GGA-PBE gives ordered Ga<sub>0.5</sub>Al<sub>1.5</sub>O<sub>3</sub> (Cm) (-1% uniaxial strain along [100]) a maximum first-shell O–neighbour separation r<sub>max</sub> of 2.090 Å and a ⟨ε<sub>⊥</sub>⟩ of 0.287 %. GGA-PBE predicts that ordered Sn<sub>0.5</sub>Si<sub>0.5</sub>O<sub>2</sub> (Cc) has a lattice parameter a of 12.25 Å, a lattice parameter b of 8.996 Å, a c-axis lattice parameter of 5.122 Å, a density of 2.713 g/cm^3, a mean distance to the closest neighbouring atom of 1.739 Å and an angle β between the conventional lattice vectors a and c of 113.9 °. TPSS predicts that 1T-PdSe<sub>2</sub> (remark: doubtful: it includes the strain energy of another functional's geometry) has an E − E<sub>pyrite</sub> of -34.38 meV atom⁻¹. PBE+D3(BJ) predicts that Cd1 O2 Sn1 (P4mm) (at 2 GPa) has a lattice parameter a of 3.929 Å, a c-axis lattice parameter of 4.153 Å, a density of 6.814 g/cm^3 and a mean distance to the closest neighbouring atom of 2.205 Å. When unstrained GaP (zincblende, F-43m) is measured, the smallest direct gap is 2.78 eV (300 K, at zone centre). r²SCAN gives GaP (R-3m) (+0.5% biaxial strain in the (11-20) plane) a calculated E<sub>g</sub>^dir of 1.565 eV. r²SCAN predicts that ordered CoAl<sub>0.5</sub>Ga<sub>0.5</sub> (Fm-3m) has an elastic tensor component C<sub>44</sub> of 147.8 GPa, a Poisson's ratio (Voigt–Reuss–Hill average) of 0.272, a longitudinal sound speed in the polycrystalline material of 6.650 km s⁻¹, a polycrystalline transverse sound velocity of 3.724 km s⁻¹ and a θ<sub>D</sub> from the mean sound velocity of 549.0 K. rev-vdW-DF2 predicts that Sn2OF2 (C2/m) has an electron effective mass m* of 0.94 mₑ. r²SCAN predicts that O6 Si1 Sn2 Zr1 (Amm2) has a density of 5.628 g/cm^3, a mean distance to the closest neighbouring atom of 1.870 Å, a lattice parameter a of 7.109 Å, a lattice parameter b of 5.907 Å, a c-axis lattice parameter of 6.363 Å and a mean distance between the tin site and the 5 closest atoms of 2.388 Å. GGA-PBE gives F9 La1 Sc2 (Cmmm) an average volume per atom of 19.9 Å³ per atom. optB88-vdW gives C5 Ge2 Si5 (P3m1) (at 1 GPa) a near-Fermi-level density of states (DOS, window half-width ≈ 0.4 eV) of 0.213 states/eV per atom. GGA-PBEsol gives LaYAl2S6 (R32) a lattice parameter a of 6.674 Å, a c-axis lattice parameter of 15.14 Å, a density of 4.045 g/cm^3, a mean distance to the closest neighbouring atom of 2.449 Å, a shortest Y–X distance (X in the first shell) of 2.681 Å and a maximum first-shell Y–neighbour separation r<sub>max</sub> of 2.681 Å. GGA-PBE predicts that CdZn3O4 (Amm2) (+4.5% biaxial strain in the (001) plane, other dimensions held) (remark: without LO-TO splitting) has a maximum zone-center phonon frequency (no LO-TO splitting) of 458 cm^-1. PBE+U gives Mg2FeNb2O8 (C2/c) a ΔH<sub>f</sub> of -2.86 eV per atom. DFT-LDA predicts that lithium niobite (LiNbO<sub>2</sub>) (+3% biaxial strain in the (0001) plane) has a direction-averaged hole mass m<sub>h</sub> (harmonic mean) of 0.560 mₑ, an elastic strain energy of 28.09 meV atom⁻¹ and an average in-plane stress (tensile positive) of 15.52 GPa. GGA-PBE predicts that Na1 Nb1 S2 (P6<sub>3</sub>/mmc) (-2.4% biaxial strain in the (10-10) plane) has an elastic strain energy of 11.87 meV atom⁻¹ and an average in-plane stress (tensile positive) of -4.308 GPa. As measured, Ba0.5Sr0.5TiO3 (alloy, Pm-3m) has a smallest direct gap of 3.96 eV (film, optical transmittance). r²SCAN predicts that ordered Ba<sub>0.5</sub>Sr<sub>0.5</sub>TiO<sub>3</sub> (Fm-3m) has a calculated E<sub>g</sub>^dir of 2.242 eV. GGA-PBE gives Al2 Sn1 Zr1 (Pmm2) an average volume per atom of 20.2 Å³ per atom. GGA-PBE gives ordered ScGa<sub>0.5</sub>Al<sub>0.5</sub>O<sub>3</sub> (P-6m2) (+1.6% uniaxial strain along [0001], other dimensions held) a direction-averaged hole mass m<sub>h</sub> (harmonic mean) of 1.211 mₑ. Experiment gives F3 Sb1 (Ama2) a volume of 16.76 Å³/atom (diffraction). PET-MAD-S 1.6 (machine-learned potential) gives F3 Sb1 (Fm-3m) an average volume per atom of 11.2 Å³ per atom. r²SCAN0 predicts that ordered Al<sub>0.25</sub>Ga<sub>0.75</sub>Sb (P3m1) (at 2 GPa) has a calculated band gap of 1.70 eV. As measured, SrS (Fm-3m) at ambient pressure has a volume of 27.27 Å³/atom (diffraction). r²SCAN gives rocksalt SrS (at 3 GPa) an average volume per atom of 26.3 Å³ per atom. PET-MAD-S 1.6 (machine-learned potential) gives tr6-CaGe<sub>2</sub> an average volume per atom of 23.5 Å³ per atom. r²SCAN gives Co1 Ni1 Si4 (R-3m) (+3% uniaxial strain along [0001], other dimensions held) a near-Fermi-level density of states (DOS, window half-width ≈ 0.2 eV) of 0.176 states/eV per atom. Measurements on unstrained AlP (F-43m) find a band gap of 2.49 eV (300 K, indirect). revPBE+D3(BJ) predicts that 2H-AlP (+2% biaxial strain in the (0001) plane, other dimensions held) has a calculated band gap of 1.94 eV. SevenNet-l3i5+D3(BJ) (machine-learned potential) gives ordered Hg<sub>0.5</sub>Zn<sub>0.5</sub>S<sub>0.5</sub>Se<sub>0.5</sub> (R3m) (remark: without LO-TO splitting) a maximum zone-center phonon frequency (no LO-TO splitting) of 274 cm^-1. SevenNet-l3i5 (machine-learned potential) predicts that LaTaO2S2 (R-3m) has a ΔH<sub>f</sub> of -1.86 eV per atom. r²SCAN gives La1 Pb1 Sc1 (I4/mmm) an elastic tensor component C<sub>33</sub> of 115.6 GPa and an elastic tensor component C<sub>44</sub> of 19.98 GPa. GGA-PBEsol predicts that LaCu4Ni (Cmmm) (-3% biaxial strain in the (001) plane) has an average volume per atom of 14.3 Å³ per atom. GGA-PBE gives Ga1 Pd12 V3 (P-6m2) an average volume per atom of 14.8 Å³ per atom. GGA-PBE predicts that ordered CuCd<sub>0.5</sub>Zn<sub>0.5</sub>O<sub>2</sub> (Pm) has a mean distance between the copper site and the 4 closest atoms of 2.006 Å. MACE-MPA-0 (machine-learned potential) gives ordered Cd<sub>0.5</sub>Zn<sub>0.5</sub>Al<sub>2</sub>O<sub>4</sub> (F-43m) (+4.5% uniaxial strain along [110]) an elastic strain energy of 12.55 meV atom⁻¹ and a uniaxial stress (+ tensile, − compressive) of 8.673 GPa. GGA-PBEsol predicts that Ge2 Ir3 Ni1 Si2 (Pm) has a mean distance between the iridium site and the 10 closest atoms of 2.650 Å.